Simulation summary

With AM05, we obtain for GaZr4N2S in P-6m2, hexagonal a volume of 15.1 Å³/atom.
With r²SCAN, we obtain for intermetallic BaMgGa3 in F222, orthorhombic a volume of 23.7 Å³/atom.
With r²SCAN, we obtain for lanthanum oxide (La2O3) in R-3, rhombohedral a volume of 18.9 Å³/atom. As measured, La2O3 (Ia-3) has a volume of 18.62 Å³/atom (diffraction).
Calculations on wurtzite CdSe in P63mc with LDA yield a volume of 27.6 Å³/atom. In experiments on it, the volume is 28.05 Å³/atom (diffraction).
With r2SCAN+rVV10, we obtain for magnesium tungsten oxide (MgWO4) in P21/c, monoclinic a volume of 26.8 Å³/atom. In experiments on MgWO4 (P2/c), the volume is 11.00 Å³/atom (diffraction).
Calculations on Al5P2As3 in I-4m2, tetragonal with PBEsol yield a volume of 21.9 Å³/atom.
Calculations on intermetallic CaHfCu2 in P4/mmm, tetragonal with PBEsol yield a volume of 18.7 Å³/atom.
With r2SCAN+SOC, we obtain for Cu2Lu2Sr2Se3S3 in Cm, monoclinic a volume of 22.4 Å³/atom.
Calculations on zircon-type VBiO4 with vdW-DF-cx yield a volume of 14.7 Å³/atom. In experiments on it, the volume is 14.63 Å³/atom (diffraction).
With HISS, we obtain for B2 FeCo in Pm-3m, cubic (under biaxial strain of -2.4% in the (110) plane) a volume of 11.4 Å³/atom. Measurements on unstrained FeCo (Pm-3m) find a volume of 11.66 Å³/atom (diffraction).
With PET-OMat-S (machine-learned potential), we obtain for GaB2N2P in I-4m2, tetragonal (under biaxial strain of -1.2% in the (001) plane) a volume of 9.6 Å³/atom.
With LDA, we obtain for Cd4HgSSe4 in R3m (-0.8% biaxial strain in the (0001) plane) a volume of 26.2 Å³/atom.
Calculations on HfZn7 in Fm-3m with rev-vdW-DF2 yield a volume of 16.2 Å³/atom.
With r²SCAN, we obtain for intermetallic V5Al in Cmmm, orthorhombic a volume of 13.6 Å³/atom.
Calculations on intermetallic Y3ScPt4 in P4/mmm, tetragonal with r2SCAN+SOC yield a volume of 20.2 Å³/atom.
With PBEsol, we obtain for InBiSrBaS5 in Cmc21, orthorhombic a volume of 25.4 Å³/atom.
Calculations on Mg4Pd2GaAl in P-6m2 with r²SCAN yield a volume of 18.0 Å³/atom.
With MS2, we obtain for CsCl-type GaCo a volume of 11.3 Å³/atom. Measurements on GaCo (Pm-3m) find a volume of 11.92 Å³/atom (diffraction).
Calculations on stannite Cu2HgGeS4 in I-42m with r2SCAN+rVV10 yield a volume of 19.6 Å³/atom. As measured, it has a volume of 19.84 Å³/atom (diffraction).
Calculations on AuLuOS in Cmme, orthorhombic with PBEsol yield a volume of 16.6 Å³/atom.
Calculations on YBaNO in P4/mmm, tetragonal with MACE-MPA-0 (machine-learned potential) yield a volume of 18.4 Å³/atom.
With SevenNet-l3i5 (machine-learned potential), we obtain for Y5SbAs4 in Immm a volume of 25.9 Å³/atom.
Calculations on MgAl2S4 in R-3m with rev-vdW-DF2 yield a volume of 20.7 Å³/atom. In the lab, MgAl2S4 (Pnma) shows a volume of 19.10 Å³/atom (diffraction).
With PBEsol, we obtain for hafnium cobalt germanide (HfCoGe2) in P4/nmm, tetragonal (under biaxial strain of +4.5% in the (110) plane) a volume of 16.4 Å³/atom.